Calculated properties

crystal; symmetry; method; average volume per atom [A^3/atom]; experiment
gamma-Cd(OH)₂; -; r²SCAN+D4; 10; volume 9.85 Å³/atom (diffraction)
cubic Li₂PtSn; F4̄3m, #216; r²SCAN; 16; -
Cs2NaSbF6; R3m; r²SCAN; 29; -
monoclinic YBiO₂Cl₂; P2₁/m, #11; r²SCAN+D4; 18; -
hexagonal BaCdGe; P6₃/mmc, #194; r²SCAN; 31; volume 29.99 Å³/atom (diffraction)
YPd3H; P63/mmc; PBEsol; 14; -
cubic PdHg₂; Fm3̄m, #225; r²SCAN; 22; -
Lu2BiSbS6; R3; r²SCAN+D4; 25; -
cubic MgAuGe; F4̄3m, #216; r²SCAN; 20; -
CuBe2BS4; I-42m; HSE06; 14; -
PtHg4; Im-3m; r²SCAN; 25; volume 23.67 Å³/atom (diffraction)
hexagonal BiCl₃; P6₃22, #182; r²SCAN+D4; 29; BiCl3 (Pna21): volume 27.58 Å³/atom (diffraction)
orthorhombic AgCaCl₃; Cmcm, #63; r²SCAN; 24; -
tetragonal BaS₂; I4/mcm, #140; r²SCAN+rVV10; 27; BaS2 (C2/c): volume 29.04 Å³/atom (diffraction)
tetragonal NiPd₂Be₃; P4/mmm, #123; PBEsol; 10; -
trigonal Li₂ZrCl₆; P3̄1m, #162; r²SCAN+rVV10; 21; -